Calculated properties

Zr3Al2 (P42/mnm) / rev-vdW-DF2 / formation energy -0.40 eV per atom; vs observed: formation enthalpy = -245 kJ/mol (tetragonal Al2Zr3 type (tP20), 298 K, solution calorimetry in liquid Al)
ZrB2 (zirconium boride) (P6/mmm) / PBEsol on r2SCAN geometries / formation energy -1.08 eV per atom; vs observed: formation enthalpy = -292.9 kJ/mol, or -1.012 eV/atom (298 K, vapour pressure)
Nb2N (niobium subnitride) (P-31m) / r2SCAN+rVV10 on rescaled r2SCAN geometries / formation energy -1.11 eV per atom; vs observed: formation enthalpy = -255.6 kJ/mol (298.15 K, combustion bomb calorimetry)
TaN (tantalum(III) nitride) (P-62m) / PBEsol on rescaled r2SCAN geometries / formation energy -1.34 eV per atom; vs observed: TaN (phase not stated): formation enthalpy = -58.2 kcal/mol, or -1.26 eV/atom (298 K)
MnP-type IrSi (Pnma) / r2SCAN+rVV10//rev-vdW-DF2 (remark: has imaginary modes) / formation energy -0.72 eV per atom; vs observed: formation enthalpy = -134 kJ/mol (298 K)
Ni5Al3 (Cmmm) / RPBE//rev-vdW-DF2 / formation energy -0.55 eV per atom
RuBr3 (ruthenium tribromide) (P63/mcm) / RPBE//rev-vdW-DF2 (remark: not checked against measurements; has imaginary modes; open d shells are described poorly without a U) / formation energy (from solid Ru and Br₂ gas) -0.27 eV per atom
WOCl4 (tungsten tetrachloride oxide) (I4) / RPBE//rev-vdW-DF2 (remark: not checked against measurements; has imaginary modes) / formation energy (from solid W and O₂ gas and Cl₂ gas) -1.12 eV per atom